Simulation summary

formula, symmetry, system, theory, remark, result, experiment
MgSc2Fe, P4/mmm, "(110) surface, slab thickness = 11.0 Å", r2SCAN+rVV10, -, work function φ 3.78 eV, -
In6GaAlN8, P3m1, "neutral v_N defect (site 3 of 4), 32-atom host supercell, chemical potentials taken from the elemental phases", DFT (PBEsol), -, E_f 1.78 eV, -
PdAg15, P-6m2, "neutral v_Ag defect (site 1 of 5), Ag-rich environment, 32 atoms per supercell", r2SCAN meta-GGA, doubtful, E_f 0.72 eV, -
AgIn, P21/m, "(100) surface, slab thickness = 13.0 Å", DFT-LDA, -, density of states N(E) averaged over approximately E_F ± 0.2 eV 0.351 states/eV per atom, -
Heusler ZrAu2In, -, "neutral O_i defect, 32 atoms per supercell", r2SCAN meta-GGA, -, density of states N(E) averaged over approximately E_F ± 0.4 eV 0.358 states/eV per atom, -
magnesium orthogermanate, Fddd, "neutral v_Ge defect, 28 atoms per supercell", vdW-DF-cx, -, M_tot per cell 4 μ_B; highest spin magnetic moment among all atomic sites 0.901 μ_B, -
Pt6Ni5Zn, Immm, -, PET-OMat-S (machine-learned potential), -, lowest zone-center optical phonon frequency (negative if imaginary) 76.60 1/cm, -
Au5Cu6Zn, Immm, -, r2SCAN meta-GGA, -, theoretical VBM–CBM gap 0.00 eV, -
Hf4S3Se3Te2, P1, "neutral Te_Se defect (site 2 of 3), 24-atom host supercell, chemical potentials taken from the elemental phases", rVV10, doubtful: it relaxed to a cell whose proportions differ from the given one's by over 8%, E_f 0.86 eV, -
NaLiScSbS4, P2/m, -, BLYP, -, ΔH_mix relative to Na2ScSbS4 (P2/m) and Li2ScSbS4 (P2/m) -3.608 meV/atom, -
Hf3TiIr12, P4/mmm, -, DFT (PBEsol), -, density of states N(E) averaged over approximately E_F ± 0.4 eV 0.731 states/eV per atom, -
Sr2AlO4, I4/mmm, "(001) surface, slab thickness = 6.2 Å", HISS, -, theoretical VBM–CBM gap 0.00 eV, -
BaAg2GeSe4, I222, -, r2SCAN meta-GGA, -, unit cell dimension a 7.045 Å; lattice parameter b 7.389 Å; unit-cell parameter c 8.335 Å, "a = 7.058, b = 7.263, c = 8.253 Å (diffraction, on the paper's own axes)"
TlMnSbI6, P312, "neutral H_i defect, 27 atoms per supercell", PBEsol+DMFT, -, largest long-lived d-shell local moment in the paramagnetic state 4.864 μ_B; max. instantaneous d moment 4.877 μ_B, -
Sc3Ir2Ni, P-3m1, "Pd substituting for Ir (site 2 of 3), 1 in 12", MACE-MPA-0 (machine-learned potential), -, ΔE_sub 0.13 eV, -
fergusonite yttrium niobate, C2/c, "Mo_Y defect, substitution level 1/4", r2SCAN+rVV10, -, ΔE_sub 7.37 eV, -
A15 Ti3Pt, -, "Au_Pt defect, substitution level 1/8", r2SCAN meta-GGA, -, density of states N(E) averaged over approximately E_F ± 0.4 eV 1.147 states/eV per atom, -
Hf2TiSe3Te3, P3m1, "neutral v_Se defect (site 3 of 3), 36-atom host supercell, chemical potentials taken from the elemental phases", MS-PBEl, doubtful: it includes the strain energy of another functional's geometry, E_f 3.74 eV, -
In2Ga4AlSb7, Imm2, "neutral In_Sb defect (next to 1 Al and 3 Ga), 28 atoms per supercell", r2SCAN+D4, doubtful, M_tot per cell 0.222 μ_B; highest spin magnetic moment among all atomic sites 0.032 μ_B, -
WMo3S4Te4, P-6m2, "Br substituting for S (next to 3 Mo), 1 in 16", r2SCAN meta-GGA, doubtful: it includes the strain energy of another functional's geometry, ΔE_sub 1.07 eV, -
ScFe4Si2, P42/mnm, "neutral Fe vacancy, 28-atom cell", DFT (PBEsol), -, density of states N(E) averaged over approximately E_F ± 0.4 eV 0.869 states/eV per atom; spin polarisation of the electronic states near the Fermi level -3.52 %; M_tot per cell 12.82 μ_B; highest spin magnetic moment among all atomic sites 1.548 μ_B, -
FeIrPt6, I4/mmm, -, PBEsol+SOC, -, net magnetization 0.54 μB per atom, -
BaPbTa2O6, Cmmm, "S_O defect (6-fold site), substitution level 1/18", vdW-DF-C09, doubtful: it includes the strain energy of another functional's geometry, ΔE_sub 4.11 eV, -
ordered Mg0.25Cd0.75Te, Cm, -, r2SCAN meta-GGA, -, unit cell dimension a 17.11 Å; lattice parameter b 4.621 Å; unit-cell parameter c 7.990 Å, -